DFT results

With r2SCAN meta-GGA, we obtain for ordered PdGe0.25Si0.75 (R3, no. 146) (remark: doubtful: it includes the strain energy of another functional's geometry) a formation energy of -0.28 eV per atom.
Calculations on Na2ZnSnO4 (C2/m, no. 12) with DFT-LDA yield an atomic volume of 10.9 Å3/atom.
Calculations on AlN (P-6m2) with DFT-LDA yield an atomic volume of 8.6 Å3/atom. In experiments on AlN (P63mc), the volume is 10.43 Å³/atom (diffraction).
Calculations on GeBiSbS4 (I-4m2, no. 119) with RPBE yield an atomic volume of 25.6 Å3/atom.
Calculations on Cu2Al3 (P-3m1) (-0.8% biaxial strain in the (0001) plane) with r2SCAN meta-GGA (remark: without LO-TO splitting) yield a maximum zone-center phonon frequency (no LO-TO splitting) of 360 cm⁻¹.
With GGA-PBE, we obtain for a sheet of Ge2NCl an ionization potential (IP) of 4.68 eV.
With TPSS, we obtain for WMo (Ama2) (+1.6% biaxial strain in the (010) plane) a density of states N(E) averaged over approximately E_F ± 0.2 eV of 0.427 states/eV per atom.
With PET-OMAD-S (machine-learned potential), we obtain for ordered LuIn1.5Ga1.5 (Pmm2, no. 25) an atomic volume of 20.7 Å3/atom.